Bi2O2Se in I4/mmm, +4.5% uniaxial strain along [001], other dimensions held by PBE+D3(BJ) -> lowest zone-center optical phonon frequency (negative if imaginary) 27.52 cm-1
AuInO2 in P63/mmc by MACE-MPA-0 (machine-learned potential) -> lowest zone-center optical phonon frequency (negative if imaginary) 44.01 cm-1
WMo2N3 in P-6m2 by PET-MAD-S 1.6 (machine-learned potential) -> lowest zone-center optical phonon frequency (negative if imaginary) 75.87 cm-1
titanium diselenide (TiSe2), sheet, biaxially strained in plane by +1.5% by r²SCAN -> lowest zone-center optical phonon frequency (negative if imaginary) 116.1 cm-1
Hg2ZnTe3 in No. 44, (010) in-plane biaxial strain of +1.5%, no out-of-plane cell relaxation by Stillinger-Weber (force field) -> lowest zone-center optical phonon frequency (negative if imaginary) 47.74 cm-1
aluminum trichloride (AlCl3) in No. 12, at a pressure of 1 GPa by PBE+D3(BJ) -> lowest zone-center optical phonon frequency (negative if imaginary) 118.2 cm-1, ε∞ (isotropic average) 3.224, direction-averaged n(0) 1.796 [experiment: AlCl3 (C2/m) at ambient pressure: refractive index = 1.56 (at 589 nm)]
scandium tantalate (ScTaO4) in No. 65, fixed AlTaO4 cell by GGA-PBEsol -> lowest zone-center optical phonon frequency (negative if imaginary) -150.3 cm-1, ε∞ (isotropic average) 5.384, direction-averaged n(0) 2.320
Cu3Sn in No. 194, under uniaxial strain of +3% in the [1-100] direction, other dimensions fixed by GGA-PBEsol -> lowest zone-center optical phonon frequency (negative if imaginary) 79.43 cm-1
GdAgPb in No. 194 by SevenNet-l3i5 (machine-learned potential) -> lowest zone-center optical phonon frequency (negative if imaginary) -71.28 cm-1
MnFeCo3Ni3 in No. 99 by MACE-MPA-0 (machine-learned potential) -> lowest zone-center optical phonon frequency (negative if imaginary) 134.7 cm-1
3C-SiC in F-43m, +2% biaxial strain in the (111) plane by GGA-PBEsol -> lowest zone-center optical phonon frequency (negative if imaginary) 747.8 cm-1, ε∞ (isotropic average) 7.154, direction-averaged n(0) 2.675, extraordinary minus ordinary refractive index -0.036 [experiment: unstrained SiC (3C, F-43m): electronic permittivity = 6.52; unstrained SiC (6-layer polytype, P63mc): size of the birefringence = 0.043 (at 589 nm, Thibault's sodium-light value); unstrained SiC (β, F-43m): refractive index = 2.6446 (at 616 nm)]
Mg5Se2Te3 in C2/m, +3.38% shear strain between [100] and [010] by GGA-PBE -> lowest zone-center optical phonon frequency (negative if imaginary) 42.66 cm-1
magnesium zirconate (MgZrO3) in No. 161 by GGA-PBE -> lowest zone-center optical phonon frequency (negative if imaginary) 187.6 cm-1, ε∞ (isotropic average) 4.297, direction-averaged n(0) 2.073, extraordinary minus ordinary refractive index -0.039
β-Pd3Mg in Pm-3m by revPBE -> lowest zone-center optical phonon frequency (negative if imaginary) 121.4 cm-1
hexagonal close-packed osmium by GGA-PBEsol -> lowest zone-center optical phonon frequency (negative if imaginary) 166.2 cm-1
ordered Sn0.25Si0.75O2 in No. 42 by rigid-ion Morse (force field) -> lowest zone-center optical phonon frequency (negative if imaginary) -55.47 cm-1